First-principles data

| Crystal | Symmetry | System | Method | Remark | Result | measured |
|---|---|---|---|---|---|---|
| Zn6S5Te | Cm, #8 | +1% uniaxial strain along [010] | DFT-r2SCAN | without LO-TO splitting | ω_max(Γ) 336 cm⁻¹ | - |
| AgPtSc2 | P4/mmm, #123 | - | DFT-PBEsol | - | average electron speed at the Fermi level 5.025 10⁵ m/s; direction-averaged Drude plasma frequency 5.839 eV; free-carrier plasma energy in the ab plane 5.921 eV; c-axis Drude plasma frequency 5.670 eV; ρ_0λ averaged over transport directions 8.436 10⁻¹⁶ Ω m²; resistivity–mean free path product in the basal plane 8.226 10⁻¹⁶ Ω m² | - |
| PdF3 | R-3c | - | DFT-r2SCAN | - | atomic volume 13 Å³ per atom | volume 12.78 Å³/atom (diffraction) |
| NbGaO4 | C2/m, #12 | +0.75% biaxial strain in the (001) plane | PET-MAD-S 1.6 (machine-learned potential) | - | energy difference ΔE with respect to the unstrained lattice 1.437 meV per atom; mean in-plane stress σ_∥ (positive = tensile) 2.453 GPa | - |
| Ga3AlSb2As2 | Pm | - | DFT-r2SCAN | - | electron effective mass 0.07 m_0 | - |
| Ga2BaO4 | P6_322, #182 | - | MVS | doubtful | direction-averaged hole mass m_h (harmonic mean) 1.030 m_0 | - |
| YLa2C3O9F3 | Amm2, #38 | - | DFT (LDA) | - | atomic volume 11 Å³ per atom | - |
| 1T-PtSe2 | P-3m1 | +0.75% shear strain between [11-20] and [0001] | OFR2 | - | DOS within ~0.2 eV of E_F 0.172 states/eV per atom; average electron speed at the Fermi level 3.390 10⁵ m/s | - |
| HfTiGe4 | Amm2 | +1.2% biaxial strain in the (001) plane | DFT-HSE06 | - | atomic volume 17 Å³ per atom | - |
| V3Zr3C5N | P4/mmm, #123 | - | MACE-MPA-0 (machine-learned potential) | - | formation energy -0.6 eV atom⁻¹ | - |
| Al2CO | P-4m2, #115 | - | PET-OMat-S (machine-learned potential) | without LO-TO splitting | ω_max(Γ) 786 cm⁻¹ | - |
| ThLi2Rb2O4 | C2/m, #12 | +0.75% biaxial strain in the (010) plane | DFT-HSE06 | - | calculated band gap E_g 5.0 eV | - |
| B11 AgTi | P4/nmm, #129 | +2.4% shear strain between [100] and [001] | MACE-MPA-0 (machine-learned potential) | without LO-TO splitting | ω_max(Γ) 282 cm⁻¹ | - |
| W2YSi2C | P4/mmm, #123 | - | DFT-PBEsol | without LO-TO splitting | ω_max(Γ) 643 cm⁻¹ | - |
| Ag2LuY3O4 | Amm2, #38 | - | DFT-r2SCAN | - | mean bond length at the Lu site for 4-fold coordination 2.187 Å | - |
| ZnPtAgSc | F-43m, #216 | - | DFT-HSE06 | - | DOS within ~0.2 eV of E_F 0.405 states/eV per atom; average electron speed at the Fermi level 7.995 10⁵ m/s; modulus of rigidity (Hill average) 31.78 GPa; isotropic Young's modulus in the Voigt–Reuss–Hill (VRH) scheme 87.72 GPa; elastic constant C11 141.0 GPa; elastic constant C12 112.7 GPa | - |
| CsCaCO3F | P-6m2 | - | DFT-PBEsol | - | calculated smallest valence-to-conduction band gap at the same k-point 4.465 eV | - |
| BiSnAg4 | F-43m, #216 | - | r2SCAN+SOC | - | DOS within ~0.2 eV of E_F 0.383 states/eV per atom | - |
| Ga3InS4Te2 | P1, #1 | - | DFT-HSE06 | - | calculated band gap E_g 2.5 eV | - |
| Al4Ir5RuMo2 | I4/mmm, #139 | -1.6% uniaxial strain along [100] | optB88-vdW | - | DOS within ~0.4 eV of E_F 0.328 states/eV per atom | - |
| Ni5Hf | Cmmm, #65 | +3% biaxial strain in the (100) plane | DFT-PBEsol | - | energy difference ΔE with respect to the unstrained lattice 14.73 meV per atom; mean in-plane stress σ_∥ (positive = tensile) 6.131 GPa | - |
| InO | I4/mmm, #139 | +2% biaxial strain in the (001) plane, other dimensions held | r2SCANh | - | calculated smallest valence-to-conduction band gap at the same k-point 1.274 eV | - |
| Sc2LaS3 | P-3m1, #164 | - | DFT-PBEsol | - | resistivity–mean free path product in the basal plane 12.27 10⁻¹⁶ Ω m²; ρλ along the c-axis 11.09 10⁻¹⁶ Ω m²; ν_VRH 0.273; longitudinal sound velocity v_l (polycrystalline) 6.065 km/s; polycrystalline transverse sound velocity 3.391 km/s; θ_D^el 418.9 K | - |
| Zr2Na4Se3S3 | Cm, #8 | - | DFT-r2SCAN | - | lowest Γ-point phonon frequency excluding acoustic modes (imaginary reported as negative) 50.49 cm⁻¹; direction-averaged optical dielectric constant 5.728; n_∞ (orientational average) 2.393 | - |